[BLYP] CsO₃Br (R3m, rhombohedral): computed energy gap = 4.4 eV
[HSE06] Sn₂Zn₂S₃Se (R3m, rhombohedral): computed energy gap = 0.6 eV
[HSE06] CaPdAgSi2 (I-4m2): computed energy gap = 0.0 eV
[LAK] Ga₂ZnNiLa (I4̄m2, tetragonal): computed energy gap = 0.0 eV
[HSE06] PtSn₂Se₅S (Cm, monoclinic): computed energy gap = 1.6 eV
[HISS] SnPbO₃ (R3̄, rhombohedral): computed energy gap = 4.7 eV [lab value: SnPbO3 (Fd-3m): band gap 2.8 eV (powder, UV-vis diffuse reflectance)]
[DSH] CsScGeBr6 (P312), at 2 GPa: computed energy gap = 4.7 eV
[HSEsol] Cu3AgCl4 (I-42m), +0.8% biaxial strain in the (001) plane: computed energy gap = 2.1 eV
[HSEsol] BeSnSb2 (I-42d): computed energy gap = 0.5 eV
[r2SCAN+D3(BJ)] Lu2In2Se5S (Cm): computed energy gap = 0.9 eV
[HSE12s] epsilon-InAu₃: computed energy gap = 0.0 eV
[CAM-B3LYP] B₇P₂As₃Sb₂ (R3m, rhombohedral), under biaxial strain of +2.4% in the (112̄0) plane: computed energy gap = 3.6 eV
[PBE0] Cu₂MgSiTe₄ (I4̄2m, tetragonal): computed energy gap = 2.3 eV
[B3LYP] monoclinic Cu₂SiS₃, under biaxial strain of +3% in the (001) plane: computed energy gap = 2.7 eV [lab value: unstrained Cu2SiS3 (Cc): band gap 2.56 eV (powder)]
[PBEsol] ordered Mg₀.₂₅Zn₀.₇₅O (P4̄3m, cubic): computed energy gap = 1.2 eV [lab value: Mg0.25Zn0.75O (alloy, wurtzite, P63mc): band gap 3.8 eV (film, 300 K, optical absorption)]
[LDA] CuYBaS₃ (Cmcm, orthorhombic), +3.38% [001]/[010] shear strain: computed energy gap = 1.1 eV